First-principles data

crystal	symmetry	system	functional	remark	result	lab value
TaPtTe4	P2/m	-	PBE+D3(BJ)	-	cell volume per atom 26.0 Å^3/atom	-
orthorhombic BaSrTi₂O₆	Amm2	+1.2% biaxial strain in the (001) plane	HSE06	-	calculated minimum direct band gap 3.781 eV	BaSrTi2O6 (alloy, Pm-3m): smallest direct gap 3.96 eV (film, optical transmittance)
cubic Cu₂O	Pn-3m	-	PBEsol	doubtful	elastic tensor component C11 140.0 GPa; elastic tensor component C12 125.1 GPa; ν (Hill average) 0.478; polycrystalline longitudinal sound velocity 4.686 km s⁻¹; polycrystalline transverse sound velocity 0.954 km s⁻¹; Debye characteristic temperature from elastic data 139.3 K	C11 126.1 GPa (cuprite, 293 K), C12 105 GPa (cuprite, simple cubic, quoted earlier experiment), Poisson's ratio 0.455 (Cu2O type, Hill average from single-crystal elastic constants, ultrasonic pulse), longitudinal speed of sound 4.5 km/s (single crystal), Debye temperature 185 K (cuprite, low-temperature limit)
Bi₂Sb₄Te₉	-	sheet, +1% biaxial strain in its plane	PBE	-	nearest-neighbor distance averaged over all atoms 3.063 angstrom; thickness excluding van der Waals radii 7.456 angstrom; distance from bismuth to the closest atom in its first coordination shell 3.097 angstrom; distance from Bi to its farthest first-shell neighbor 3.267 angstrom	-